Calculated properties

Calculations on Cr2Sc5C7 (space group No. 65) with GGA-PBE yield a cell volume per atom of 12 Å³/atom.

With EAM (force field), we obtain for AlCu3 (space group No. 123) a cell volume per atom of 12 Å³/atom.

Calculations on LiAgSe (space group No. 123) with GGA-PBE yield a lowest optical-branch frequency at the BZ center (negative for an imaginary mode) of -61.31 cm^-1.

With rev-vdW-DF2, we obtain for GaAuBa2Br8 (space group No. 99) a calculated energy gap of 0.0 eV.

Calculations on Co3MnLi4O8 (space group No. 166) with optB86b-vdW+U (remark: doubtful: the run may have ended in a false, metastable or unconverged electronic or spin state) yield a largest atomic spin magnetic moment of 3.159 μB.

With LDA, we obtain for CdCsI2Br (space group No. 25) an energy relative to the Pmmm ordering of 12.18 meV per atom.

With GGA-PBEsol, we obtain for PbSi3C2Ge2 (space group No. 8) (+0.5% biaxial strain in the (001) plane) a density of states within about 0.2 eV of the Fermi energy of 0.252 states/eV per atom, an E_strained − E_unstrained of 0.449 meV per atom and a mean in-plane stress (negative in compression) of 0.872 GPa.

Calculations on HfSiCSn (space group No. 156) with LDA yield a density of states within about 0.2 eV of the Fermi energy of 0.434 states/eV per atom.

Calculations on MoReS4 (space group Pmma) with r²SCAN yield a density of states within about 0.4 eV of the Fermi energy of 0.395 states/eV per atom.

With PET-OMat-S (machine-learned potential), we obtain for Fe3Co3Pb2C2 (space group Pmmm) a ΔH_f of 0.3 eV per atom.

Calculations on ordered In0.5Ga0.5N (space group No. 156) (+1% biaxial strain in the (0001) plane) with HSE06@PBE yield a calculated lowest direct band-gap energy E_dir of 1.323 eV. Experiment gives In0.5Ga0.5N (alloy, wurtzite, P63mc) a band gap of 1.75 eV (film, 295 K, optical absorption).

Calculations on α-gallium orthophosphate (-1.5% biaxial strain in the (0001) plane) with HSE06@PBE yield a calculated energy gap of 6.4 eV. In experiments on unstrained GaPO4 (P3121), the band gap is 7.1 eV.